Calculated properties

compound; space group; case; functional; remark; mean atomic volume [Å^3/atom]; experiment
K2HgGeSe4; I-42m; -; TPSS; -; 28; -
TaNb2Ru8Co; Cm; -1% biaxial strain in the (001) plane; DFT (PBEsol); -; 14; -
BeO; P42/mnm; +3% (100) biaxial strain; WC; -; 8; unstrained BeO (P42/mnm): volume = 6.97 Å³/atom (diffraction)
Sb4Ta2O11; P-1; -; SevenNet-0 (machine-learned potential); -; 15; -
ordered Ta0.5Nb0.5B2; Cmmm; -; r²SCAN+SOC; -; 9; -
AgGaSO; C2; -; SevenNet-0 (machine-learned potential); doubtful: a label or description may not fit the structure that was computed; 18; -
ordered ScTe0.75Se0.25; Cmmm; under uniaxial strain of -1.2% in the [100] direction; DFT (PBEsol); -; 23; -
Hf2Pd3Au4; C2/m; under uniaxial strain of +1.6% in the [010] direction; DFT (PBEsol); -; 17; -
ordered Cd0.25Hg0.75S0.5Te0.5; R3m; -; r2SCAN meta-GGA; -; 31; -
Li7Mg5Ni4Ag2; Cm; +1% biaxial strain in the (001) plane; PET-OMAD-S (machine-learned potential); -; 15; -
Y2S3; P21/m; -; MACE-MPA-0 (machine-learned potential); -; 25; -
Be2Zn3Se3Te2; Cm; -; HSE06 hybrid DFT; -; 23; -
orthorhombic SrCuO2; -; under uniaxial strain of +1% in the [010] direction; MACE-MPA-0 (machine-learned potential); -; 14; -
ordered TaSnS3.5Se0.5; P3m1; at 0.5 gigapascals; HSE06+D3(BJ); -; 20; -
Y2Ga2Se; R-3m; +1.5% (0001) biaxial strain; r2SCAN meta-GGA; -; 23; -
LuHO2; P21/m; -; DFT (PBEsol); -; 10; -
perovskite-type Mn4C; -; under uniaxial strain of +1.2% in the [001] direction; SevenNet-l3i5 (machine-learned potential); -; 11; -
Nb2Ni; Fmmm; -; TM; -; 15; -
In3AlSb4; P2/m; -; SCAN+rVV10; -; 26; -
Au6GaBi; Pmm2; -; PET-MAD-S 1.6 (machine-learned potential); doubtful: it relaxed to a cell whose proportions differ from the given one's by over 8%; 20; -
Rb2LiAuH6; I4/mmm; +0.5% uniaxial strain along [100]; PET-OMat-S (machine-learned potential); -; 17; -
Ca3MgZn3; Imm2; -; DFT (PBEsol); -; 25; -
scheelite-type CaMoO4; I41/a; -0.8% (100) biaxial strain; DFT (PBEsol); -; 13; unstrained CaMoO4 (I41/a): volume = 12.98 Å³/atom (diffraction)
Ta3TiC2Pb2; P3m1; -; HSEsol; -; 16; -